Calculations on Sr₄Dy₄AgCu₂AuTe₆Se₆ in Pm with r²SCAN+rVV10 yield a ΔHf of -1.6 eV atom⁻¹.
With r²SCAN+U, we obtain for Rb₅Cu₅O₈(O₂)₂ in C2/m (temperature: 300) a lattice thermal conductivity along the most conductive direction at room temperature (BTE, r2SCAN+U) of 0.99 W/m·K, an average κL at room temperature without isotope scattering (r2SCAN+U, phonon BTE) of 0.85 W/m·K, a 4-phonon to total scattering rate ratio τ_4ph⁻¹/τ_tot⁻¹ for heat-carrying modes (phonon BTE, r2SCAN+U, 300 K) of 25.1 %, a thermal-conductivity-weighted median phonon mean free path Λ50 at room temperature (Boltzmann transport, r2SCAN with Hubbard U) of 12.4 nm, a r2SCAN+U phonon thermal conductivity in the a direction at room temperature from Boltzmann transport theory of 0.87 W/m·K and a r2SCAN+U phonon thermal conductivity in the b direction at room temperature from the Boltzmann transport equation of 0.88 W/m·K.
With DFT-r2SCAN, we obtain for the (10-14) HfGeBr₃Cl₃ surface in R3 a surface energy σ of 0.1 J/m2.
Calculations on YAsO3 in P41212 with r²SCAN+rVV10 yield a D_calc of 5.00 g/cm³, an energy relative to competing phases of 24 meV per atom and an energy of cohesion of 5.89 eV atom⁻¹.
Calculations on yttrium copper oxide (YCuO₃) in Pnma with r²SCAN+U yield a theoretical VBM–CBM gap of 0.6 eV.
Calculations on mercury platinum sulfide (HgPt₃S₄) in P2₁/c with r²SCAN+rVV10 yield a theoretical VBM–CBM gap of 1.3 eV.
With the Wannier-Mott model (on r²SCAN's masses and permittivity), we obtain for K2Cu3S2Br in R-3m an Eb (Wannier-Mott) of 0.216 eV and an effective Bohr radius of the Mott-Wannier exciton of 7.6 Å.
Calculations on the (01-18) BiSbTe₃ surface in R3m with r²SCAN+rVV10 yield a surface energy σ of 0.3 J/m2.
Calculations on strontium cadmium oxide (SrCdO₂) in P3m1 with DFT-HSE06 yield an electron complexity factor (HSE06) of 1, a HSE06 electron effective mass along the lightest direction of 0.32 m₀, an effective mass m* of electrons along the axis of largest mass from the HSE06 hybrid functional of 0.38 m₀, an assured Nv*K* for electrons (HSE06) of 1 and an assured m*_DOS,e (HSE06) of 0.33 m₀.
With r²SCAN+rVV10, we obtain for the (041) surface plane of Sr₃Ir intermetallic in Cmcm a work function of 2.8 eV.
With r²SCAN+U, we obtain for nickel vanadium oxide (Ni₁₃VO₁₆) in P4/mmm a D_calc of 6.14 g/cm³ and an energy relative to competing phases of 67 meV per atom.
Calculations on the (301) surface of Nb2CoB2 in P4/mbm with DFT-r2SCAN yield a work function of 4.3 eV.
With a learned potential, Reuss's bound at 300 K, on a structure that the potential relaxed and DFT didn't, we obtain for caesium calcium fluoride in Pm-3m a bulk modulus in the Reuss approximation at room temperature computed with a machine-learned force field of 52.3 GPa. When CsCaF3 (Pm-3m) is measured, the bulk modulus is 50.9 GPa (from measured elastic constants).
Calculations on HgBr2 in Fd-3m with r²SCAN+rVV10 yield a V/N of 30 Å³/atom. Measurements on HgBr2 (Cmc21) find a volume of 32.73 Å³/atom (diffraction).
Calculations on Be₅CO₅ in Cm with DFT-r2SCAN yield a V/N of 7 Å³/atom.
Calculations on rhombohedral germanium(II) selenide with DFT-HSE06 yield a net spin moment of 0.0 μ_B/atom.
Calculations on AgGaAl₂Sb₂Te₂ in P-4m2 with r²SCAN+rVV10 yield a net spin moment of 0.0 μ_B/atom.
With r²SCAN+U, we obtain for potassium barium copper oxide (K₇Ba₅Cu₇O₁₂) in Amm2 a bulk modulus B of 51 GPa.
Calculations on KSb₂O₄ in Fd-3m with r²SCAN+rVV10 yield a net spin moment of 0.1 μ_B/atom.
With r²SCAN+rVV10, we obtain for InGa2S3 in Pnnm a D_calc of 4.26 g/cm³, an energy relative to competing phases of 23 meV per atom and an energy of cohesion of 3.72 eV atom⁻¹.
Calculations on ordered LiTa₀.₅Nb₀.₅O₃ in R3 with DFT-HSE06 yield a theoretical direct band gap of 5.22 eV, a D_calc of 6.06 g/cm³ and an energy relative to competing phases of 2 meV per atom.
Calculations on zinc chromium selenide (Zn₂CrSe₃) in Imm2 with DFT-r2SCAN yield a ΔHf of -0.7 eV atom⁻¹.
With r²SCAN+rVV10, we obtain for hafnium oxysulfide in P2₁3 a frequency of the highest optical mode at q = 0 neglecting LO–TO splitting of 605 cm⁻¹, a Raman scattering efficiency of the strongest peak in the 120–400 cm⁻¹ range of 317.4 10⁻⁹ per cm and steradian, an integrated intensity of the strongest Raman peak between 120 and 400 cm⁻¹ relative to the whole spectrum of 26 % and a total Raman dS/dΩ (non-LO modes, 120–400 cm⁻¹) of 760.2 10⁻⁹ per cm and steradian.
With r²SCAN+U, we obtain for Ni2O(O2) in R-3m a net spin moment of 0.0 μ_B/atom.